CaLiN [No. 129] by r2SCAN meta-GGA -> formation energy -0.70 eV per atom; vs observed: CaLiN (Pnma): formation enthalpy = -217 kJ/mol (powder, high-temperature oxide melt drop solution calorimetry)
BeMg₂La₂Si₃ [No. 38] by phonons alone in r²SCAN, at 300 K -> mean free path of electrons at 300 K in r2SCAN 8.2 nm